Calculated properties

r²SCAN run on TiW₇ (space group Im-3m, #229) finished: formation energy per atom = -0.1 eV/atom
r²SCAN run on rock-salt scandium antimonide (remark: doubtful: it includes the strain energy of another functional's geometry) finished: formation energy per atom = -1.1 eV/atom; vs measured: formation enthalpy -224 kJ/mol (298 K, direct synthesis calorimetry)
PET-OMAD-S (machine-learned potential) run on defect chalcopyrite mercury gallium telluride (space group I-4, #82) finished: formation energy per atom = -0.3 eV/atom
DFT-LDA run on Al₂NiRu (space group Fm-3m, #225) finished: formation energy per atom = -0.7 eV/atom